DFT results

| Formula | Symmetry | System | Theory | Remark | Result | experiment |
|---|---|---|---|---|---|---|
| rhombohedral ordered Mg$_{0.2}$Zn$_{0.8}$Se$_{0.6}$Te$_{0.4}$ | R3m, #160 | under biaxial strain of -2% in the (0001) plane | PET-OMat-S (machine-learned potential) | - | lowest optical phonon at the zone centre (negative if imaginary) 19.72 cm⁻¹ | - |
| orthorhombic SrMg$_{2}$Au | Cmcm, #63 | - | PBEsol | without LO-TO splitting | top optical phonon 237 cm-1 | - |
| cubic Laves phase CaRh$_{2}$ | - | - | HSE06 | - | volume 18 Å³/atom | - |
| orthorhombic ordered Sr$_{0.5}$Ca$_{0.5}$SnO$_{3}$ | Pmc2$_{1}$, #26 | - | SevenNet-l3i5 (machine-learned potential) | - | energy of formation -2.2 eV/atom | - |
| monoclinic WZrSi$_{2}$ | P2$_{1}$/m, #11 | - | PET-OMat-S (machine-learned potential) | - | bulk modulus 175 GPa | - |
| cubic TiC | - | uniaxial ε_[111] = +2%, ε$_{⊥}$ = 0 | HISS | - | density of states within about 0.2 eV of the Fermi level 0.084 states/eV per atom; energy relative to the unstrained cell 7.048 meV/atom; uniaxial stress, positive in tension 11.45 GPa | - |
| tetragonal LaRuIn$_{5}$ | P4/mmm, #123 | - | SCAN | - | volume 24 Å³/atom | - |
| rhombohedral Ba$_{2}$AuO$_{2}$F | R-3m, #166 | - | PET-OMAD-S (machine-learned potential) | - | volume 22 Å³/atom | - |
| Fe2Al3Ga | C2 | -0.5% biaxial strain in the (001) plane | HSE06 | - | volume 12 Å³/atom | - |
| tetragonal Mg$_{3}$Au$_{2}$In | P4/mmm, #123 | - | OFR2 | - | density of states within about 0.2 eV of the Fermi level 0.313 states/eV per atom | - |
| η-Ti3N2 | R-3m | - | HSE06 | - | lowest optical phonon at the zone centre (negative if imaginary) 163.0 cm⁻¹ | - |
| ScSiTe3 | P-31m | - | rVV10 | - | bulk modulus 28 GPa | - |
| RbSrSbCl6 | P312 | - | r2SCAN | - | volume 36 Å³/atom | - |
| tetragonal SrMgSi | P4$_{2}$/mmc, #131 | - | r2SCAN | - | density 2.583 g/cm³; mean distance to the nearest neighbour 3.081 Å; lattice constant a 5.028 Å; lattice constant c 7.121 Å; mean distance from the Mg site to its 4 nearest neighbours 3.081 Å | - |
| orthorhombic Au$_{6}$CdAg | Cmmm, #65 | - | rev-vdW-DF2 | - | density of states within about 0.2 eV of the Fermi level 0.283 states/eV per atom | - |
| orthorhombic ordered Ba$_{0.5}$Sr$_{0.25}$Ca$_{0.25}$Te | Cmmm, #65 | - | PBEsol | - | volume 38 Å³/atom | - |
| tetragonal Cd$_{4}$GeS$_{5}$ | I4/mmm, #139 | in the Cd$_{4}$SnS$_{5}$ lattice | r2SCAN | - | lowest optical phonon at the zone centre (negative if imaginary) -170.5 cm⁻¹ | - |
| trigonal MgBe$_{2}$As$_{2}$ | P-3m1, #164 | - | r2SCAN | - | lattice constant a 3.782 Å; lattice constant c 6.413 Å; density 4.017 g/cm³; mean distance to the nearest neighbour 2.390 Å | a = 3.781 Å (Guinier powder X-ray diffraction) |
| tetragonal BaMgTiSe$_{4}$ | P4/nbm, #125 | - | SevenNet-0 (machine-learned potential) | without LO-TO splitting | top optical phonon 340 cm-1 | - |
| tetragonal Ti$_{2}$ZnGe | P4/mmm, #123 | - | HSE06 | - | lowest optical phonon at the zone centre (negative if imaginary) 169.3 cm⁻¹ | - |
| trigonal CdGe$_{3}$C$_{2}$ | P3m1, #156 | under 5 GPa pressure | LDA | - | volume 15 Å³/atom | - |
| BaAuO2 | P63/mmc | +2.25% shear strain between [0001] and [11-20] | LDA | - | density of states within about 0.2 eV of the Fermi level 1.508 states/eV per atom | - |
| orthorhombic CoPt$_{3}$O$_{6}$ | Cmmm, #65 | - | HSE06 | not the ground state | longest distance from O to its first shell of neighbours 2.171 Å | - |
| C15b Laves phase CaMgNi$_{4}$ | - | - | r2SCAN | - | lowest optical phonon at the zone centre (negative if imaginary) 154.1 cm⁻¹ | - |
| CsHO | Cmc21 | +3% biaxial strain in the (001) plane | r2SCAN+D3(BJ) | without LO-TO splitting | top optical phonon 3622 cm-1 | - |
| rhombohedral VB$_{3}$ | R-3m, #166 | - | vdW-DF | - | energy of formation -0.4 eV/atom | - |
| monoclinic YScZn$_{4}$ | C2/m, #12 | in the YScAg$_{4}$ lattice | PET-OMat-S (machine-learned potential) | - | lowest optical phonon at the zone centre (negative if imaginary) -44.43 cm⁻¹ | - |
| rhombohedral Ti$_{3}$VC$_{2}$N$_{2}$ | R-3m, #166 | - | r2SCAN | - | density of states within about 0.2 eV of the Fermi level 0.387 states/eV per atom | - |
| monoclinic Hf$_{2}$ZrS$_{6}$ | Cm, #8 | -1% strain applied along the [100] axis | PBEsol | doubtful | mean electronic relative permittivity 11.06; long-wavelength refractive index (mean over directions) 3.325 | - |
| trigonal CsZnInBr$_{6}$ | P312, #149 | - | r2SCAN | doubtful | hole mass (harmonic mean over directions) 1.629 m_e | - |
| orthorhombic TaPd$_{5}$ | Cmmm, #65 | under biaxial strain of +1.6% in the (010) plane | MACE-MPA-0 (machine-learned potential) | - | volume 16 Å³/atom | - |
| CuNi2AuN | P4/mmm | - | PBEsol | - | resistivity times mean free path, ρλ (in the basal plane) 10.46 10⁻¹⁶ Ω m²; resistivity times mean free path, ρλ (along c) 27.94 10⁻¹⁶ Ω m²; Poisson's ratio (Hill average) 0.346; longitudinal speed of sound in a polycrystal 5.221 km/s; transverse speed of sound in a polycrystal 2.532 km/s; elastic Debye temperature 380.6 K | - |